According to PET-OMat-S (machine-learned potential), Y₂Ni₂Au in Cmmm, No. 65 has a VRH shear modulus G of 32.15 GPa, a polycrystalline Young's modulus (Hill) of 86.17 GPa, a maximum phonon frequency at Γ (simulation cell) of 226.1 1/cm, a Poisson's ratio (Voigt–Reuss–Hill average) of 0.340, a polycrystalline P-wave velocity of 3.960 km s⁻¹ and an isotropic aggregate VS of 1.949 km s⁻¹.

According to DFT-PBEsol, MgZnO₂ in P4/mmm, No. 123 (periodic 1/1 multilayer) has a crystallographic density Dx of 5.290 g cm⁻³, an average nearest-neighbor distance of 2.119 Å, a lattice constant a of 3.002 Å, a length of lattice vector c of 4.237 Å, an average distance between Mg and its 6 nearest neighbours of 2.122 Å and an average distance between Zn and its 6 nearest neighbours of 2.122 Å.

According to DFT (LDA), Ni3Cu in C2/m (remark: doubtful: it includes the strain energy of another functional's geometry) has a formation energy of 0.0 eV atom⁻¹.

At the r2SCAN+rVV10 level, a 2D slab of TaSe₂ (bilayer, parallel stacking, Se over Se) shows a density of states within about 0.2 eV of the Fermi energy of 0.548 states/eV per atom.

At the r2SCAN+D3(BJ)-ATM level, TaNbTe₄ in P3m1, No. 156 (periodic 4/4 multilayer) shows a density of states within about 0.4 eV of the Fermi energy of 0.706 states/eV per atom.

At the DFT-HSE06 level, Hf₂GaB in R3m, No. 160 shows a computed band gap of 0.0 eV.

According to PET-OMat-S (machine-learned potential), Cr₄AlGa in P4/mmm, No. 123 (periodic 1/1 multilayer) has a cell volume per atom of 13 Å³/atom.

According to PBEsol+D3(BJ)-ATM, Ti₂C in P3̄m1, No. 164 has a formation energy of -0.7 eV atom⁻¹.

At the MS2 level, Li₂YAg in F4̄3m, No. 216 shows a density of states within about 0.4 eV of the Fermi energy of 0.926 states/eV per atom.

According to HISS, BaAuGa in Pnma, No. 62 has a cell volume per atom of 26 Å³/atom.

At the vdW-DF-cx level, Nb₂V₂PdIn in Cmm2, No. 35 (periodic 2/2 multilayer) shows a density of states within about 0.4 eV of the Fermi energy of 0.849 states/eV per atom.

According to SevenNet-0 (machine-learned potential), Pt₅In in Cmmm, No. 65 has a cell volume per atom of 16 Å³/atom.

At the WC level, Ni₄Si in Cmmm, No. 65 shows a density of states within about 0.4 eV of the Fermi energy of 1.105 states/eV per atom.

At the rigid-ion Morse (force field) level, ZrSnGe2O8 in Cmmm (1 + 1 superlattice) shows a VRH shear modulus G of 136.2 GPa, a polycrystalline Young's modulus (Hill) of 347.9 GPa, a Poisson's ratio (Voigt–Reuss–Hill average) of 0.277, a polycrystalline P-wave velocity of 8.467 km s⁻¹, an isotropic aggregate VS of 4.702 km s⁻¹ and a ΘD (elastic) of 704.2 K.

At the PET-MAD-S 1.6 (machine-learned potential) level, SiSe₂ in I4̄2d, No. 122 shows a formation energy of -0.5 eV atom⁻¹. In the lab, SiSe2 (Ibam) shows a formation enthalpy of -180 kJ/mol (298 K, thermochemical tables).

At the DFT-r2SCAN level, Ba₂Ga₆SiGe in Amm2, No. 38 (periodic 1/1 multilayer) shows an average distance between Ge and its 5 nearest neighbours of 2.670 Å.

According to DFT-PBEsol, AlGaTe₃ in Imm2, No. 44 (periodic 1/1 multilayer) has a cell volume per atom of 35 Å³/atom.

According to DFT-r2SCAN, Hf2OsAl3 in P63/mmc has a density of states within about 0.4 eV of the Fermi energy of 0.576 states/eV per atom.

According to PBEsol+D3, Cd₄MgHgSe₄Te₂ in Pmn2₁, No. 31 (periodic 2/2 multilayer) has an electron effective mass of 0.06 m₀.

According to OFR2, TiPtCuAu in I4̄m2, No. 119 has a density of states within about 0.4 eV of the Fermi energy of 0.664 states/eV per atom, a degree of spin polarisation around EF of 18.91 % and a largest on-site spin moment of 0.334 μB.

At the DFT-HSE06 level, Ni₂Pd₂Au in Pmmn, No. 59 (periodic 2/2 multilayer) shows a computed band gap of 0.0 eV.

According to rSCAN, MnMoCo₂Ni₄ in P4/mmm, No. 123 (periodic 2/2 multilayer) has a density of states within about 0.4 eV of the Fermi energy of 0.808 states/eV per atom, a degree of spin polarisation around EF of -10.07 % and a largest on-site spin moment of 3.503 μB.

At the CAM-B3LYP level, K6OSeS in P3m1 (1 + 1 superlattice) shows a median ħω of optical transitions of 10.15 eV.

At the DFT-HSE06 level, Hf2TaNbCr8 in P-4m2 (2 + 2 superlattice) shows a density of states within about 0.4 eV of the Fermi energy of 0.404 states/eV per atom.

According to mTASK, a 2D slab of Te₂Se (180°-twisted bilayer, Te-on-Te stacking) has a computed Eg^dir of 0.972 eV.

According to DFT-HSE06, TiCo₂Pt in P4/mmm, No. 123 (remark: doubtful: it includes the strain energy of another functional's geometry) has a formation energy of -0.6 eV atom⁻¹.

At the B3LYP level, chalcopyrite CuBSe₂ shows a computed band gap of 2.9 eV.

At the DFT-r2SCAN level, Y6AsPTe4 in P2/m (1 + 1 superlattice) shows a density of states within about 0.4 eV of the Fermi energy of 0.476 states/eV per atom.

At the DFT-PBEsol level, CaRhGeN in P4/nmm shows a density of states within about 0.4 eV of the Fermi energy of 0.246 states/eV per atom.

According to DFT-HSE06, NbIrSi in F4̄3m, No. 216 has a VRH shear modulus G of 99.05 GPa, a polycrystalline Young's modulus (Hill) of 259.6 GPa, a c11 of 329.6 GPa, a c12 of 177.6 GPa, a c44 of 118.3 GPa and a Poisson's ratio (Voigt–Reuss–Hill average) of 0.310.

At the RPA@r2SCAN level, Ni₂BC in Amm2, No. 38 (periodic 1/1 multilayer) shows a formation energy of 0.2 eV atom⁻¹.

According to mBJ, NbS2H in R3m has a computed band gap of 2.1 eV.